Computed values

ordered Cs0.5K0.5AgTe (P-3m1, #164), with the lattice vectors of CsKNa2Te2 by r2SCAN (remark: doubtful) → mean clamped-ion dielectric constant 6.087, zero-frequency electronic refractive index (directional average) 2.467
Ti2MoRu (P4/mmm, #123) by HSE06 → calculated bandgap energy 0.00 eV
ordered Zn2Si0.5Ge0.5O4 (F-43m, #216) by WC → calculated bandgap energy 1.89 eV
Mg2GaSi (Amm2, #38), [100] axis strained uniaxially by -0.75% by r2SCAN → a-axis lattice constant 3.886 angstrom, b lattice parameter 4.111 angstrom, unit cell dimension c 9.556 angstrom, volumetric mass density 3.186 g/cm³, average nearest-neighbour interatomic distance 2.579 angstrom, d_min(Ga–first shell) 2.456 angstrom
ordered Sc0.5Al0.5N (P4/nmm, #129) by r2SCAN → a-axis lattice constant 3.081 angstrom, unit cell dimension c 8.440 angstrom, volumetric mass density 4.143 g/cm³, average nearest-neighbour interatomic distance 2.007 angstrom
Rb2NiO2 (I4/mmm, #139) by r2SCAN50 → volume 22.3 Å³ per atom [observed: volume = 22.82 Å³/atom (diffraction)]
SrCu3O4 (Cmmm), -1.5% uniaxial strain along [010] by r2SCAN → calculated bandgap energy 0.47 eV
ilmenite CdSnO3 (R-3, #148), [11-20] axis strained uniaxially by -0.75% by r2SCAN (remark: without LO-TO splitting) → maximum zone-center phonon frequency (no LO-TO splitting) 625 cm⁻¹
Cs2TaOCl5 (I4mm, #107) by MACE-MPA-0 (machine-learned potential) → volume 32.7 Å³ per atom
ScW2B4 (Immm) by BEEF-vdW → calculated bandgap energy 0.00 eV
Mg3BN3 (P4/mmm, #123), +2% biaxial strain in (001), no Poisson relaxation by PET-OMat-S (machine-learned potential) → strain energy per atom 7.049 meV atom⁻¹, average in-plane stress (tensile positive) 4.916 GPa
CaSn2Se3 (Immm), +0.75% shear strain between [001] and [010] by PBEsol (remark: doubtful) → ε(0) 95.2
BeZnTe2 (R3m, #160), +2.4% (0001) biaxial strain by r2SCAN → volume 26.6 Å³ per atom
BaSiTe3 (C2/m, #12) by MGGAC → conduction-band effective mass 0.74 m_e
HfZrSnS6 (Cm, #8) by r2SCAN+D3(BJ) → ΔEf -1.42 eV/atom
ordered Ga0.6In0.4Bi (I-4m2, #119), +2.4% biaxial strain in (100), no Poisson relaxation by HSE06 → N(E) within ~0.2 eV of EF 0.058 states/eV per atom, strain energy per atom 11.01 meV atom⁻¹, average in-plane stress (tensile positive) 2.006 GPa
SbTe5 (P2/m, #10) by PBEsol → N(E) within ~0.2 eV of EF 0.495 states/eV per atom
PdNiSi4 (R-3m, #166) by PET-OMAD-S (machine-learned potential) → K0 136 GPa
pyrochlore Sc2Si2O7 (Fd-3m), at 4 GPa by HSE06 → volume 8.9 Å³ per atom [observed: Sc2Si2O7 (C2/m) at ambient pressure: volume = 11.47 Å³/atom (diffraction)]
Al3P2As (Imm2, #44) by PBEsol → polycrystalline longitudinal sound velocity 7.026 km/s, polycrystalline shear wave velocity 3.926 km/s, Debye temperature (elastic) 470.1 K
Na3ReO4 (I-42m) by PBEsol → volume 14.2 Å³ per atom
Sr4B2O6BrCl (P3m1) by HLE16 → conduction-band effective mass 0.58 m_e
Zr5Ni3 (P4/mmm, #123), with the lattice vectors of Ti5Ni3 by HSE06 → N(E) within ~0.2 eV of EF 0.624 states/eV per atom
ordered Sr0.5Ca0.5O (I41/amd, #141) by GW (G0W0@HSE06) → calculated bandgap energy 5.97 eV
CaMnSiCO6 (R3, #146) by PBEsol → net spin moment 0.50 Bohr magnetons per atom
NiPtGeO6 (Cm, #8) by r2SCAN+rVV10 → ΔEf -1.07 eV/atom
Ca2LaTaO6 (C2/m, #12) by PBEsol (remark: without LO-TO splitting) → maximum zone-center phonon frequency (no LO-TO splitting) 762 cm⁻¹
SnCdSe2 (P-4m2, #115) by CAM-B3LYP → calculated Eg^dir 3.366 eV
Mg2Zn5S7 (R3m, #160) by SOGGA → direction-averaged hole mass mh (harmonic mean) 0.537 m_e
LaNi2Si2 (I4/mmm, #139) by r2SCAN → N(E) within ~0.4 eV of EF 0.763 states/eV per atom, highest Γ-point phonon frequency of the simulation cell 336.2 cm⁻¹
Ge3As4 (P-43m, #215), with the lattice vectors of Sn3As4 by HSE06 → calculated Eg^dir 0.354 eV
Cu7Si (Fm-3m, #225) by WC → ΔEf -0.06 eV/atom